First-principles data

Crystal  Symmetry  Case  lab value  Theory  Result
chalcopyrite AlCuS₂  -  +1.5% biaxial strain in the (110) plane  unstrained AlCuS2 (I-42d): volume 18.57 Å³/atom (diffraction)  PET-OMAD-S (machine-learned potential)  volume 18 Å³/atom
Hf2PdSi2  Immm  at 1.5 GPa  -  HSE06  calculated band gap 0.0 eV